DFT results

Formula & Symmetry & System & Method & Remark & Result & measured \\
\hline
PtSe2 (platinum diselenide) & P-3m1, #164 & temperature: 300 & r2SCAN+rVV10 & without scattering by electrons & lattice thermal conductivity in its best direction at 300 K by the Boltzmann equation in r2SCAN 53.97 W/(m K); mean lattice thermal conductivity with one isotope of each element at 300 K by the Boltzmann equation in r2SCAN 39.20 W/(m K); lattice thermal conductivity along a at 300 K by the Boltzmann equation in r2SCAN 53.97 W/(m K); lattice thermal conductivity along b at 300 K by the Boltzmann equation in r2SCAN 53.97 W/(m K); lattice thermal conductivity along c at 300 K by the Boltzmann equation in r2SCAN 2.98 W/(m K) & thermal conductivity 40.42 W/(m K) (in the basal plane, 59 nm thick flake, from Eg mode, optothermal Raman), thermal conductivity 4.6 W/(m K) (give or take 0.7, along c, at room temperature, by frequency-domain thermoreflectance, on a bulk crystal) \\
YVO4 (yttrium orthovanadate) & I4_1/amd, #141 & - & r2SCAN+rVV10 & - & lattice thermal conductivity in its best direction at 300 K by the Boltzmann equation in r2SCAN 10.78 W/(m K) & - \\
CaBi2O6 & P-31m, #162 & - & r2SCAN & - & lattice thermal conductivity in its best direction at 300 K by the Boltzmann equation in r2SCAN 8.21 W/(m K) & - \\
inverse perovskite Sr3GeO & Pnma, #62 & - & r2SCAN & - & lattice thermal conductivity in its best direction at 300 K by the Boltzmann equation in r2SCAN 2.08 W/(m K) & - \\
CdGaSbTe & R3m, #160 & temperature: 300, grain: 20 & r2SCAN & - & lattice thermal conductivity in its best direction at 300 K by the Boltzmann equation in r2SCAN 8.14 W/(m K); mean lattice thermal conductivity with one isotope of each element at 300 K by the Boltzmann equation in r2SCAN 7.72 W/(m K); share of the heat-carrying phonons' scattering that is by four-phonon collisions at 300 K by the Boltzmann equation in r2SCAN 19.6 %; free path beyond which half of the heat is carried at 300 K by the Boltzmann equation in r2SCAN 63.0 nm; lattice thermal conductivity along a at 300 K by the Boltzmann equation in r2SCAN 8.14 W/(m K); lattice thermal conductivity along b at 300 K by the Boltzmann equation in r2SCAN 8.14 W/(m K) & - \\
Nd2GeBr2 & P-3m1, #164 & - & r2SCAN+rVV10 & - & lattice thermal conductivity in its best direction at 300 K by the Boltzmann equation in r2SCAN 7.36 W/(m K) & - \\
Y2MoO6 & C2/c & - & r2SCAN & - & lattice thermal conductivity in its best direction at 300 K by the Boltzmann equation in r2SCAN 3.67 W/(m K) & - \\
geikielite (magnesium titanate) & R-3, #148 & - & r2SCAN & - & lattice thermal conductivity in its best direction at 300 K by the Boltzmann equation in r2SCAN 12.30 W/(m K) & - \\
ZnAl2GeN4 & Pmn2_1, #31 & temperature: 300 & r2SCAN & - & lattice thermal conductivity in its best direction at 300 K by the Boltzmann equation in r2SCAN 77.08 W/(m K); mean lattice thermal conductivity with one isotope of each element at 300 K by the Boltzmann equation in r2SCAN 77.59 W/(m K); share of the heat-carrying phonons' scattering that is by four-phonon collisions at 300 K by the Boltzmann equation in r2SCAN 3.0 %; free path beyond which half of the heat is carried at 300 K by the Boltzmann equation in r2SCAN 589.7 nm; lattice thermal conductivity along a at 300 K by the Boltzmann equation in r2SCAN 77.08 W/(m K); lattice thermal conductivity along b at 300 K by the Boltzmann equation in r2SCAN 65.63 W/(m K) & - \\
CaZn2(PO4)2 & P-1 & - & r2SCAN & - & lattice thermal conductivity in its best direction at 300 K by the Boltzmann equation in r2SCAN 2.61 W/(m K) & - \\
chalcopyrite-type LiPN2 & - & - & r2SCAN & - & lattice thermal conductivity in its best direction at 300 K by the Boltzmann equation in r2SCAN 46.88 W/(m K) & - \\
MgAl2O4 spinel & Fd-3m & - & r2SCAN+rVV10 & - & lattice thermal conductivity in its best direction at 300 K by the Boltzmann equation in r2SCAN 37.03 W/(m K) & - \\
SnSi2O6 & C2/c, #15 & - & r2SCAN & - & lattice thermal conductivity in its best direction at 300 K by the Boltzmann equation in r2SCAN 16.31 W/(m K); rise in the lattice thermal conductivity in r2SCAN at 300 K with one isotope of each element 1.1 % & - \\
BaLa2O4 & Pnma & - & r2SCAN & - & lattice thermal conductivity in its best direction at 300 K by the Boltzmann equation in r2SCAN 2.73 W/(m K) & - \\
chalcopyrite magnesium germanium phosphide & - & - & r2SCAN+rVV10 & - & lattice thermal conductivity in its best direction at 300 K by the Boltzmann equation in r2SCAN 24.85 W/(m K) & - \\
La6MoO12 & R-3, #148 & - & r2SCAN & - & lattice thermal conductivity in its best direction at 300 K by the Boltzmann equation in r2SCAN 3.69 W/(m K) & - \\
Ba2Si & Pnma & - & r2SCAN & - & lattice thermal conductivity in its best direction at 300 K by the Boltzmann equation in r2SCAN 1.09 W/(m K) & - \\
Ba2Zn2Sb2O & P6_3/mmc, #194 & - & r2SCAN & - & lattice thermal conductivity in its best direction at 300 K by the Boltzmann equation in r2SCAN 3.20 W/(m K) & - \\
HgZn2Se3 & Cc, #9 & - & r2SCAN & - & lattice thermal conductivity in its best direction at 300 K by the Boltzmann equation in r2SCAN 1.76 W/(m K) & - \\
MgBeSi2P4 & I-4, #82 & - & r2SCAN+rVV10 & - & lattice thermal conductivity in its best direction at 300 K by the Boltzmann equation in r2SCAN 36.78 W/(m K) & - \\
AgZn2InTe4 & I-4, #82 & temperature: 300 & r2SCAN+rVV10 & - & lattice thermal conductivity in its best direction at 300 K by the Boltzmann equation in r2SCAN 3.92 W/(m K); mean lattice thermal conductivity with one isotope of each element at 300 K by the Boltzmann equation in r2SCAN 3.82 W/(m K); share of the heat-carrying phonons' scattering that is by four-phonon collisions at 300 K by the Boltzmann equation in r2SCAN 22.6 %; free path beyond which half of the heat is carried at 300 K by the Boltzmann equation in r2SCAN 142.1 nm; lattice thermal conductivity along a at 300 K by the Boltzmann equation in r2SCAN 3.92 W/(m K); lattice thermal conductivity along b at 300 K by the Boltzmann equation in r2SCAN 3.92 W/(m K) & - \\
rock-salt MgSe & Fm-3m & - & r2SCAN+rVV10 & - & lattice thermal conductivity in its best direction at 300 K by the Boltzmann equation in r2SCAN 12.15 W/(m K) & - \\
SrCd3O4 & Imm2, #44 & - & r2SCAN & - & lattice thermal conductivity in its best direction at 300 K by the Boltzmann equation in r2SCAN 8.39 W/(m K) & - \\
Cd5OS4 & I-4, #82 & temperature: 300 & r2SCAN+rVV10 & - & lattice thermal conductivity in its best direction at 300 K by the Boltzmann equation in r2SCAN 5.65 W/(m K); mean lattice thermal conductivity with one isotope of each element at 300 K by the Boltzmann equation in r2SCAN 5.28 W/(m K); share of the heat-carrying phonons' scattering that is by four-phonon collisions at 300 K by the Boltzmann equation in r2SCAN 23.0 %; free path beyond which half of the heat is carried at 300 K by the Boltzmann equation in r2SCAN 95.0 nm; lattice thermal conductivity along a at 300 K by the Boltzmann equation in r2SCAN 5.65 W/(m K); lattice thermal conductivity along b at 300 K by the Boltzmann equation in r2SCAN 5.65 W/(m K) & - \\